Computed values

At the EAM (force field) level, Co6PtNi [P-6m2] shows a Hill shear modulus of 65.75 GPa, a modulus of elasticity (Hill average) of 177.5 GPa, a second-order elastic constant C11 of 268.9 GPa, a second-order elastic constant C12 of 165.1 GPa, a second-order elastic constant C13 of 136.7 GPa and a second-order elastic constant C33 of 360.9 GPa.
According to MACE-MPA-0 (machine-learned potential), ordered Ta0.2Nb0.8C [C2/m] has a formation energy from the elements of -0.57 eV atom⁻¹.
According to GGA-PBEsol, ordered Sn0.5Ge0.5Se [P4/mmm] has a bulk modulus B0 of 61 GPa.
According to GGA-PBEsol, an ultrathin sheet of Pt3TeSSe4 (uniaxial ε = +0.8% along the shortest lattice translation) has a total energy per atom referenced to zero strain of 0.515 meV per atom and a uniaxial stress as force per unit width (positive for tension) of 0.544 N/m.
According to HSE06 hybrid DFT, an ultrathin sheet of Sn2GeSe6 has a calculated Eg of 1.13 eV.
At the GGA-PBEsol level, Cd7Si [P4/mmm] (+0.5% [001] uniaxial strain) (remark: doubtful: the k-mesh, or the interpolation on it, may be too coarse) shows a total energy per atom referenced to zero strain of 0.059 meV per atom.
According to RPBE, Ruddlesden-Popper Sr3Mo2O7 [I4/mmm] (-1% biaxial strain in the (001) plane) has a N(E) within ~0.4 eV of EF of 0.389 states/eV per atom and a mean in-plane normal stress in the tension-positive convention of -2.792 GPa.
At the r2SCAN meta-GGA level, TiV4Si3 [I4/mcm] (-1.2% biaxial strain in the (001) plane) (remark: doubtful: the average over energy may be far from the value at the Fermi level itself, and can even change the other way) shows a N(E) within ~0.4 eV of EF of 0.779 states/eV per atom.
According to DFT-LDA, FeIrMn2 [Fm-3m] has a total magnetic moment per atom of 1.72 μ_B/atom.
According to GGA-PBEsol, B20 cobalt monosilicide [P213] has a volume per atom of 10.6 Å³ per atom.
According to GGA-PBE, AuCu3 [R-3m] has a N(E) within ~0.2 eV of EF of 0.299 states/eV per atom and an average Fermi velocity of 10.68 10⁵ m/s.
According to CHGNet 0.3.0 (machine-learned potential), cubic perovskite potassium metaniobate ((001)-plane biaxial strain: +2.25%) has a total energy per atom referenced to zero strain of 15.60 meV per atom and a mean in-plane normal stress in the tension-positive convention of 8.070 GPa.
According to DFT-LDA, BaPbZr2O6 [P4/mmm] has a calculated Eg of 3.35 eV.
According to PBEsol+D3(BJ), ordered ZnSn0.5Ge0.5O3 [R3] (+3% uniaxial deformation along [0001], cell otherwise fixed) has an effective mass of electrons of 0.19 m₀.
According to r2SCAN meta-GGA, HfSi7C8 [R3m] has a volume per atom of 11.0 Å³ per atom.
At the GGA-PBE level, PdCd3 [Pm-3m] shows a calculated density of 9.560 g/cm³, a mean NN distance of 3.009 angstrom, a lattice parameter a of 4.256 angstrom and an average nearest-neighbor distance at the 12-coordinate Cd site of 3.009 angstrom.
At the r²SCAN+rVV10 level, MoReS3Te [P3m1] shows a N(E) within ~0.2 eV of EF of 0.322 states/eV per atom, a spin polarization near the Fermi level of 54.90 % and a largest on-site spin moment of 0.711 μB.
At the PET-OMat-S (machine-learned potential) level, LaNiAg [P-62m] shows a second-order elastic constant C44 of 30.63 GPa, a Poisson's ratio from the Hill-averaged bulk and shear moduli of 0.353, a longitudinal sound speed in the polycrystalline material of 3.559 km s⁻¹, a vt (polycrystal) of 1.696 km s⁻¹ and a Debye temperature from elastic constants of 205.6 K.
According to GFN1-xTB (tight binding), ordered W0.5Mo0.5Se2 [C2/m] (-3% [010] uniaxial strain) (remark: doubtful) has an effective mass of electrons of 0.70 m₀.
At the DFT-LDA level, ZnSbAsO [P4/nmm] (at 3 GPa) shows a volume per atom of 16.0 Å³ per atom.
According to GGA-PBEsol, ordered Rb0.5K0.5H2N [Pm] has an effective mass of electrons of 0.40 m₀.
According to GGA-PBEsol, BaPdS2 [Imma] has a formation energy from the elements of -1.08 eV atom⁻¹.
According to DFT-LDA, Fe3SSe2 [P63/mmc] (remark: doubtful: it includes the strain energy of another functional's geometry) has a ΔE vs. P-6m2 order of 8.965 meV per atom.
At the HSE06@PBE level, Janus SnSSe [P3m1] (+2.4% biaxial strain in the (0001) plane, other dimensions held) shows a calculated Eg of 1.39 eV. In experiments on SnSSe (alloy, P-3m1), the band gap is 1.59 eV (nanostructure, diffuse reflectance).